rSCAN gives 2H-BaMnO₃ (No. 194) (remark: not the ground state) a largest single-site spin moment (m_max) of 2.832 μ_B. Experiment gives it an ordered moment of 1.31 μB (for Mn, 1.7 K, neutron powder diffraction).
RPBE gives MgTa₂O₆ (No. 65) a calculated direct band gap of 2.629 eV. In the lab, MgTa2O6 (P42/mnm) shows an optical gap of 4.28 eV (at an unstated temperature, from the absorption edge in transmission, on a single crystal).
PET-OMAD-S+D3(BJ) (machine-learned potential) gives InGaAl4N6 (Cm) (-0.8% biaxial strain in the (100) plane) a V/N of 11.1 Å³ per atom.
PBEsol gives a two-dimensional crystal of GeSn₃O₄ a mean nearest-neighbour (NN) spacing of 2.110 Å, a thickness between the outermost atoms of 2.356 Å, a lattice parameter a of 4.085 Å, a lattice parameter b of 6.740 Å and a mean Ge-site bond distance (CN = 4) of 2.089 Å.
rev-vdW-DF2 gives Mo₄STe₇ (No. 8) (under biaxial strain of -2% in the (001) plane) a V/N of 23.7 Å³ per atom.
GFN1-xTB (tight binding) gives InGa₃O₆ (No. 146) (+3% biaxial strain parallel to (0001), zero out-of-plane strain) an energy relative to the unstrained structure of 18.12 meV per atom and a mean in-plane stress σ∥ (positive = tensile) of 8.075 GPa.
PBEsol predicts that KFeHf₂O₆ (No. 38) (remark: not the ground state; doubtful) has a hole eff. mass (directional harmonic avg.) of 1.957 m_0.
GLLB-SC gives PbCdS₂ (No. 156) (at p = 2 GPa) an average electron effective mass of 0.45 m_0.
r2SCAN+D3(BJ)-ATM gives 10H-ZnS (at p = 4.5 GPa) a V/N of 18.4 Å³ per atom. When ZnS (10-layer polytype, P63mc) at ambient pressure is measured, the volume is 19.76 Å³/atom (diffraction).
PET-MAD-S 1.6 (machine-learned potential) predicts that ZrCuSi₂ (No. 129) has a V/N of 15.5 Å³ per atom.
PBEsol predicts that Hf₂ZrS₂Se₄ (No. 8) (remark: doubtful: it includes the strain energy of another functional's geometry) has an E_f of -1.42 eV atom⁻¹.
PBE gives Mn₃Co₂Pt₅ (No. 10) (+1.12% shear deformation between [001] and [010]) a density of electronic states g(E) within roughly 0.2 eV on either side of the Fermi level of 0.827 states/eV per atom, a spin polarization near the Fermi level of -18.21 %, a largest single-site spin moment (m_max) of 3.633 μ_B, an energy relative to the unstrained structure of 0.423 meV per atom and a σ_shear of 0.854 GPa.
PBE predicts that PdSn₄ (No. 68) (under biaxial strain of -1.5% in the (100) plane) (remark: doubtful) has a density of electronic states g(E) within roughly 0.2 eV on either side of the Fermi level of 0.344 states/eV per atom.
LDA gives Bi₂FeAlO₆ (No. 25) (under biaxial strain of +2% in the (001) plane) (remark: not the ground state) a largest single-site spin moment (m_max) of 4.063 μ_B.
PET-MAD-S 1.6 (machine-learned potential) predicts that KTlI₂ (No. 164) has a V/N of 44.3 Å³ per atom.
PBEsol predicts that GaAl₄P₅ (No. 8) (remark: doubtful) has an average electron effective mass of 0.33 m_0.
PBE predicts that NbHf₃O₈ (No. 10) has a mean Hf-site bond distance (CN = 6) of 2.091 Å.
PBE+U predicts that Sr₃MnSi₂O₈ (No. 15) has a lattice parameter a of 9.733 Å, a lattice parameter b of 5.572 Å, a c lattice constant of 14.13 Å and a β (conventional cell) of 91.20 deg.
r2SCAN gives Mg₅S₃Se₂ (No. 160) a ρ_calc of 2.602 g/cc, a mean nearest-neighbour (NN) spacing of 2.476 Å, a lattice parameter a of 4.083 Å, a c lattice constant of 49.80 Å and a mean Mg-site bond distance (CN = 4) of 2.498 Å.
PBEsol gives FePdPtNi (Pmmm) an E_f of -0.12 eV atom⁻¹.
SevenNet-l3i5 (machine-learned potential) gives GaAlP₂ (No. 115) (at the lattice parameters of GaAlAs₂) (remark: without LO-TO splitting) a highest optical phonon frequency at Γ of 343 cm^-1.
PBEsol gives KNa₃In₂Al₂ (No. 115) (uniaxially strained by -0.5% along [110]) a V/N of 24.0 Å³ per atom.
vdW-DF-C09 predicts that MgZn₂S₂Se (No. 156) (under biaxial strain of +1.5% in the (0001) plane) has an energy relative to the unstrained structure of 3.887 meV per atom and a mean in-plane stress σ∥ (positive = tensile) of 1.728 GPa.
PBE predicts that GeSi11 (P-4m2) (+2.4% biaxial strain in the (001) plane) has a calculated direct band gap of 0.299 eV.
MACE-MPA-0+D3(BJ) (machine-learned potential) predicts that HfSiN₂O (No. 9) has a V/N of 14.9 Å³ per atom.
MACE-MPA-0 (machine-learned potential) gives CoCu (No. 221) (at p = 10 GPa) a V/N of 11.0 Å³ per atom.
r2SCAN+D3(BJ) predicts that Ga₄Se₃S (No. 156) has an E_f of -0.71 eV atom⁻¹.
r2SCAN+D3(BJ) gives Al₈Se₅S₃ (No. 156) (at the lattice parameters of Ga₈Se₅S₃) a mean nearest-neighbour (NN) spacing of 2.394 Å and a mean Al-site bond distance (CN = 4) of 2.437 Å.
LDA predicts that SnO (Pmn21) (+1.2% biaxial strain in the (010) plane) has a lowest Γ-point phonon frequency excluding acoustic modes (imaginary reported as negative) of 99.62 cm^-1.
PET-OMAD-S (machine-learned potential) gives Ag₂W₃O₉ (No. 164) a shear modulus (VRH average) of 94.93 GPa, a polycrystalline Young's modulus (Hill) of 251.0 GPa, a second-order elastic constant C11 of 355.2 GPa, a second-order elastic constant C12 of 150.6 GPa, a second-order elastic constant C13 of 198.4 GPa and a second-order elastic constant C33 of 308.1 GPa.
vdW-DF-cx predicts that Hf₂ZrTi₂N₅ (No. 44) (under biaxial strain of +1% in the (001) plane) has a density of electronic states g(E) within roughly 0.2 eV on either side of the Fermi level of 0.362 states/eV per atom, an energy relative to the unstrained structure of 3.652 meV per atom and a mean in-plane stress σ∥ (positive = tensile) of 5.075 GPa.
PBE predicts that HfZrSi₂O₈ (No. 119) (under biaxial strain of -0.8% in the (001) plane) has an energy relative to the unstrained structure of 1.570 meV per atom and a mean in-plane stress σ∥ (positive = tensile) of -2.935 GPa.